First-principles data

According to revPBE, Li8Se3S (space group Pm-3m) (remark: doubtful: it includes the strain energy of another functional's geometry) has a mixing energy relative to Li$_{2}$S and Li$_{2}$Se in the Fm-3m structure of 5.092 meV per atom. According to GGA-PBEsol, half-Heusler titanium cobalt antimonide has a formation energy of -0.72 eV per atom. At the GGA-PBEsol level, NaCl-type rubidium bromide (1.5 GPa) (remark: doubtful) shows an α$_{V}$/3 (300 K) of 24.35 ×10⁻⁶ K⁻¹ and an average Grüneisen parameter at 300 K of 1.406. In the lab, RbBr (Fm-3m) at ambient pressure shows a Grüneisen parameter of 1.37 (298.15 K, thermodynamic). In the lab, RbBr (NaCl structure, Fm-3m) at ambient pressure shows a linear thermal expansion coefficient of 36.9 10⁻⁶/K (300 K, X-ray). According to PBE0@PBE, Na3As-type sodium antimonide (biaxial ε$_{∥}$ = -1%, (0001) plane) has a calculated band-gap energy of 1.64 eV. In experiments on Na3Sb (hexagonal, P63/mmc), the band gap is 1.1 eV (n-type photocathode). According to r²SCAN, dolomite (MgCaC$_{2}$O$_{6}$) (biaxial ε$_{∥}$ = -3%, (0001) plane) (remark: doubtful) has a hole conductivity effective mass (directional harmonic mean) of 3.588 mₑ. At the GGA-PBEsol level, AlGaNP (space group Pmm2) shows a G$_{H}$ of 64.19 GPa, an aggregate Young's modulus Y (VRH) of 163.7 GPa, a Hill-averaged Poisson ratio of 0.275, a hardness (Vickers, empirical estimate) of 9.693 GPa, a polycrystalline longitudinal sound velocity of 7.285 km/s and a polycrystalline transverse sound velocity of 4.056 km/s. According to r²SCAN, MoZrSi$_{2}$ (space group R-3m) (remark: without LO-TO splitting) has a maximum zone-center phonon frequency (no LO-TO splitting) of 358 1/cm. At the PET-OMAD-S (machine-learned potential) level, B1 hafnium monocarbide (+1.5% strain applied along the [001] axis) shows a mean atomic volume of 12.4 A^3/atom. According to PET-MAD-S 1.6 (machine-learned potential), Ruddlesden-Popper barium orthostannate (space group I4/mmm) has a mean atomic volume of 16.4 A^3/atom. In experiments on Ba2SnO4 (I4/mmm), the volume is 16.17 Å³/atom (diffraction). According to GGA-PBEsol, AlBN2 (space group R3m) (-1.6% biaxial strain in the (0001) plane) has a calculated band-gap energy of 2.85 eV. According to r²SCAN, LiAg (space group P-6m2) has a mean atomic volume of 16.3 A^3/atom. In experiments on LiAg (Pm-3m), the volume is 15.90 Å³/atom (diffraction). At the GGA-PBE level, GaBP$_{2}$ (space group R3m) shows a hole conductivity effective mass (directional harmonic mean) of 0.262 mₑ. According to r²SCAN, AuGa2 (space group Fm-3m) (at 2.5 GPa) has an electron-phonon resistivity at 300 K of 9.5 micro-ohm cm. Experiment gives AuGa2 (Fm-3m) at ambient pressure a resistivity of 12.9 μΩ cm (293 K, quoted from Jan and Pearson). At the r²SCAN level, LaAlGe (space group I41md) (remark: doubtful) shows a density of states N(E) averaged over approximately E$_{F}$ ± 0.2 eV of 0.151 states/eV per atom. At the GGA-PBEsol level, hexagonal hafnium diboride shows a formation energy of -1.09 eV per atom. In experiments on it, the formation enthalpy is -328.9 kJ/mol, or -1.136 eV/atom (hexagonal, 298 K). At the GGA-PBEsol level, ordered Sn$_{0.25}$Ge$_{0.75}$O$_{2}$ (space group Immm) shows a density of 6.345 g/cm3, an average distance from each atom to its closest neighbor of 1.906 Å, a lattice parameter a of 5.948 Å, a b lattice parameter of 6.345 Å, a c of 6.444 Å and a Sn–neighbour distance averaged over the 6 closest atoms of 2.029 Å. According to rev-vdW-DF2, rock-salt magnesia (-1.6% strain applied along the [001] axis) has a mean atomic volume of 9.4 A^3/atom. Experiment gives unstrained MgO (Fm-3m) a volume of 9.28 Å³/atom (77 K, diffraction). According to GGA-PBEsol, D022 TaAl3 (space group I4/mmm) (-3.6% biaxial strain in the (110) plane) (remark: without LO-TO splitting) has a maximum zone-center phonon frequency (no LO-TO splitting) of 428 1/cm. According to GGA-PBEsol, ZnSiN$_{2}$ (zinc silicon nitride) (space group R-3m) (biaxial ε$_{∥}$ = -2%, (11-20) plane) has a mean atomic volume of 8.3 A^3/atom. According to r²SCAN, TiMoC$_{2}$ (space group R-3m) has a formation energy of -0.58 eV per atom. At the r²SCAN level, AlIrTi$_{2}$ (space group P4/mmm) shows a density of states N(E) averaged over approximately E$_{F}$ ± 0.2 eV of 0.892 states/eV per atom and a ⟨v$_{F}$⟩ of 3.382 10⁵ m/s. According to GGA-PBEsol, AlBPSb (space group P3m1) has a hole conductivity effective mass (directional harmonic mean) of 0.275 mₑ, a G$_{H}$ of 57.98 GPa, an aggregate Young's modulus Y (VRH) of 143.5 GPa, an elastic stiffness coefficient c$_{11}$ of 180.9 GPa and an elastic stiffness coefficient c$_{12}$ of 49.65 GPa. According to LDA, MgAu (space group P4/nmm) (on the lattice of TiAu) has a density of states N(E) averaged over approximately E$_{F}$ ± 0.2 eV of 0.308 states/eV per atom and a ⟨v$_{F}$⟩ of 9.575 10⁵ m/s. At the GGA-PBEsol level, VZr2N3 (space group P-3m1) (remark: doubtful) shows a formation energy of -1.61 eV per atom. At the PET-OMat-S (machine-learned potential) level, AlYN$_{2}$ (space group P3m1) (biaxial ε$_{∥}$ = +2%, (0001) plane) shows an energy relative to the unstrained structure of 5.784 meV per atom and an average in-plane normal stress (+ tensile, − compressive) of 3.160 GPa. At the GGA-PBEsol level, CuPt (space group P-6m2) shows a mean atomic volume of 13.4 A^3/atom. At the GFN1-xTB (tight binding) level, B2NP (space group P3m1) (+1.6% uniaxial strain along [1-100]) shows a calculated smallest valence-to-conduction band gap at the same k-point of 0.908 eV. According to r²SCAN, L12 trinickel silicide (remark: doubtful) has a density of states N(E) averaged over approximately E$_{F}$ ± 0.2 eV of 0.469 states/eV per atom. According to GGA-PBEsol, half-Heusler PdScSb (1.5 GPa) has a lowest optical-branch frequency at the BZ center (negative for an imaginary mode) of 177.6 1/cm, a Tr(κ$_{L}$)/3 at 300 K of 15.15 W m-1 K-1 and a κ$_{l}$,avg (300 K, no isotope scattering) of 15.56 W m-1 K-1. At the r²SCAN level, face-centered cubic iridium shows an EPC constant λ of 0.429 and a 300 K electron mean free path of 8.520 nm. Measurements on Ir (Fm-3m) find an electron–phonon coupling constant of 0.34 (by McMillan's formula). At the SCAN level, reidite (ZrSiO4) (space group I41/a) (remark: doubtful) shows an electron band mass of 3.68 mₑ. At the PET-OMAD-S (machine-learned potential) level, Al$_{2}$InP$_{2}$Sb (space group P3m1) shows a formation energy of -0.26 eV per atom.